[DFT-r2SCAN] monoclinic HfMgO5Si [C2/c, no. 15] (remark: without LO-TO splitting): highest zone-center phonon = 1000 cm-1
[DFT-PBEsol] NbTa2 [Fd-3m]: volume = 18.4 Å³/atom
[DFT-r2SCAN] tetragonal F5PdRb2 [P4/mmm, no. 123], external pressure of 5 GPa: lattice constant a = 5.632 Å, lattice constant c = 4.157 Å, density = 4.688 g/cm³, mean distance to the nearest neighbour = 2.182 Å, shortest distance from Rb to its first shell of neighbours = 2.816 Å, longest distance from Rb to its first shell of neighbours = 2.879 Å
[DFT (LDA)] orthorhombic PdSnY2 [Amm2, no. 38]: density of states within about 0.2 eV of the Fermi level = 0.612 states/eV per atom, mean Fermi velocity = 3.150 10⁵ m/s
[DFT-r2SCAN] MgZn5Se6 [Pmm2]: calculated band gap = 2.04 eV
[DFT-PBEsol] rhombohedral In5N4P [R3m, no. 160], -0.75% strain applied along the [0001] axis: density of states within about 0.2 eV of the Fermi level = 0.064 states/eV per atom, energy relative to the unstrained cell = 0.549 meV/atom, uniaxial stress, positive in tension = -1.308 GPa
[DFT-r2SCAN] tetragonal ordered In0.8Al0.2P [I-4m2, no. 119]: formation energy = -0.44 eV/atom
[OFR2] orthorhombic AsBiCa2Mg [Cmc2_1, no. 36]: calculated smallest direct gap = 1.034 eV
[DFT-r2SCAN] zinc blende AsGa [F-43m, no. 216]: formation energy = -0.46 eV/atom [experiment: formation enthalpy = -71 kJ/mol (298 K)]
[r2SCAN+D3(BJ)] In4NPAs2 [P-42m]: formation energy = -0.19 eV/atom
[DFT-PBEsol] zinc-blende SiGe [F-43m], +3.6% uniaxial strain along [001], other dimensions held (remark: without LO-TO splitting): highest zone-center phonon = 396 cm-1 [experiment: Si0.5Ge0.5 (diamond-type random alloy, Fd-3m): highest zone-centre phonon = 490 cm⁻¹ (film, 300 K, Raman scattering)]
[DFT (LDA)] Na2TlPSe4 [I-42m], at 6 GPa (remark: without LO-TO splitting): highest zone-center phonon = 429 cm-1